Calculated properties

Sb2Se5 (space group Fdd2)
functional: HSE03
computed VBM–CBM gap: 1.61 eV

cubic CeOS (space group #216)
functional: HSE06
computed VBM–CBM gap: 2.29 eV

orthorhombic AsSbO4 (space group #52)
functional: r2SCAN
computed VBM–CBM gap: 2.85 eV

wurtzite ZnTe (space group P63mc)
functional: GW (G₀W₀@PBE)
computed VBM–CBM gap: 2.08 eV
expt.: ZnTe (P63mc): band gap 2.3 eV (nanostructure, micro-photoluminescence of single nanowires at room temperature)

monoclinic Zn2BiNbN4 (zinc bismuth niobium nitride) (space group #6)
functional: revPBE
computed VBM–CBM gap: 0.83 eV

tetragonal ordered Hf0.5Zr0.5O2 (space group #115)
functional: PW91
computed VBM–CBM gap: 4.26 eV

orthorhombic CdZn3S2Te2 (space group #35)
functional: PBEsol
computed VBM–CBM gap: 0.67 eV

cubic intermetallic NiSc (space group #221), (001) in-plane biaxial strain of -1.5%
functional: PBEsol
computed VBM–CBM gap: 0.00 eV